Calculated properties

rock-salt PbTe [Fm-3m], (001) surface, 16.1 Å film by PBEsol → ionisation energy 4.6 eV [lab value: PbTe (Fm-3m): ionisation energy = 5 eV (photoemission threshold)]
Sn3GeSi4C8 [R3m] by AM05 → me* 0.32 mₑ
ordered Al0.75In0.25Sb [P-43m, No. 215] by PET-OMAD-S+D3(BJ) (machine-learned potential) → V/N 29 A^3/atom
FeCoNi [I4mm], (100) surface, 3.7 Å film by WC → electronic DOS in a window of about ±0.2 eV centered on the Fermi energy 1.173 states/eV per atom, degree of spin polarisation around EF -73.10 %, maximum spin magnetic moment on a single atom 2.991 μ_B
chalcopyrite CuAlS2 [I-42d], (110) surface, 7.6 Å film by HSEsol → calculated energy gap 2.9 eV [lab value: bulk CuAlS2 (chalcopyrite, I-42d): band gap = 3.5 eV]
MoWTaN3 [R3, No. 146] by MS2 → electronic DOS in a window of about ±0.4 eV centered on the Fermi energy 0.482 states/eV per atom
Sn3GeS2Se6, sheet by r2SCAN (remark: doubtful) → ionisation energy 6.2 eV
AlTiN2 [P3m1, No. 156] by PET-OMat-S (machine-learned potential) → Hill shear modulus 97.47 GPa, Hill-averaged Young's modulus 249.8 GPa, elastic constant C11 344.0 GPa, elastic constant C12 115.5 GPa, elastic constant C13 114.8 GPa, elastic constant C33 337.4 GPa [lab value: Ti0.5Al0.5N (alloy): Young's modulus = 450 GPa (film, approximate, sputtered coating, residual stress -1.5 GPa)]
In3PAs2 [Imm2], (100) surface, 6.4 Å film by PBEsol → ⟨dNN⟩ 2.571 Å, distance between the top and bottom atomic planes of the slab 4.810 Å, shortest nearest-neighbor distance 2.517 Å
WN [P63mc], (10-10) surface, 5.0 Å film by PBEsol → work function 5.0 eV [lab value: WN (phase not stated): work function = 5 eV]
ordered Hg0.5Cd0.5Se(11-20) surface [P3m1, No. 156], 4.4 Å slab by SevenNet-0+D3(BJ) (machine-learned potential) → surface formation energy 0.3 J m⁻²
SnCoMn(11-20) surface [P63/mmc, No. 194], 8.6 Å slab by PBEsol → ⟨dNN⟩ 2.518 Å, distance between the top and bottom atomic planes of the slab 7.509 Å, shortest nearest-neighbor distance 2.495 Å
ordered Ta0.25Nb0.75(110) surface [Fm-3m, No. 225], 9.4 Å slab by PBE → work function 4.6 eV
InCl [Cmcm] by PBE → V/N 31 A^3/atom [lab value: InCl (P213): volume = 29.56 Å³/atom (diffraction)]
SnPb4SeTe4 [R3m, No. 160] by PET-OMAD-S (machine-learned potential) → Hill shear modulus 20.32 GPa, Hill-averaged Young's modulus 52.56 GPa, elastic constant C11 69.99 GPa, elastic constant C12 22.47 GPa, elastic constant C13 36.04 GPa, elastic constant C33 52.48 GPa
ordered Hf0.25Zr0.5Ti0.25O2 [P-42m, No. 111], neutral titanium antisite on the zirconium site (Ti_Zr), 24-atom simulation cell, with respect to the elemental phases by PBE → defect formation enthalpy ΔHf 1.8 eV
ScAgGe [P-62m], Si substituting for Ge (next to 3 Ag and 6 Sc), 1 in 9 by PBEsol → unit cell dimension a 6.801 Å, unit-cell parameter c 3.997 Å, doped-site bond distance d_avg, averaged over the 9 nearest neighbours 2.744 Å, change in cell volume per atom -0.352 %
MoTi3Si2C6(100) surface [C2, No. 5], 4.8 Å slab by PBEsol → electronic DOS in a window of about ±0.2 eV centered on the Fermi energy 0.317 states/eV per atom
silicon(IV) selenide(110) surface [I-42d, No. 122], 6.3 Å slab by WC (remark: doubtful: it includes the strain energy of another functional's geometry) → surface formation energy 0.6 J m⁻²
Al6P2As3Sb(010) surface [Cm, No. 8], 12.1 Å slab by SCAN → ionisation energy 5.5 eV
cuprite-type argentous oxide by PBE → formation energy -0.1 eV atom⁻¹ [lab value: formation enthalpy = -30.6 kJ/mol (298 K)]
wolframite-type scandium orthotantalate by PBEsol → calculated energy gap 4.1 eV
L12 FeNi3 [Pm-3m, No. 221] by PW91 → electronic DOS in a window of about ±0.4 eV centered on the Fermi energy 0.941 states/eV per atom, degree of spin polarisation around EF -59.55 %, maximum spin magnetic moment on a single atom 2.859 μ_B [lab value: ordered moment = 2.97 μB (Cu3Au type, for Fe, ordered, neutron diffraction)]
SnGeSiN4 [P21/m, No. 11] by PBE+D3(BJ) → me* 0.29 mₑ
Fe3Ge [Pm-3m], (111) surface, 8.3 Å film by PBEsol → surface formation energy 1.9 J m⁻²
baddeleyite (zirconium oxide), (001) slab, 10.4 Å slab by LDA → calculated energy gap 3.3 eV [lab value: bulk ZrO2 (P21/c): band gap = 5.5 eV]
niobium(III) nitride, slab cut parallel to the (10-10) plane, ~10 Å thick by LDA → work function 3.9 eV
GeSi2N4 [Cc], V substituting for Si (site 1 of 2), 1 in 8 by LDA → calculated largest energy gap near the Fermi level 1.581 eV, calculated energy separation between the highest filled and lowest empty states 0.214 eV
ordered Sn0.5Si0.25Ge0.25O2 [Immm, No. 71] by r2SCAN → me* 0.26 mₑ
2H-molybdenum(IV) selenide, chromium replacing molybdenum (Cr_Mo), on 1 of 8 sublattice sites by LDA (remark: doubtful: it includes the strain energy of another functional's geometry) → substitution energy 0.8 eV
WNbC2(110) surface [P4/mmm, No. 123], 4.4 Å slab by PBE (remark: doubtful: it includes the strain energy of another functional's geometry) → surface formation energy 1.4 J m⁻²
Hg2Cs [Fd-3m, No. 227], potassium replacing cesium (K_Cs), on 1 of 8 sublattice sites by r2SCAN → unit cell dimension a 9.472 Å, doped-site bond distance d_avg, averaged over the 16 nearest neighbours 3.889 Å, change in cell volume per atom -1.859 %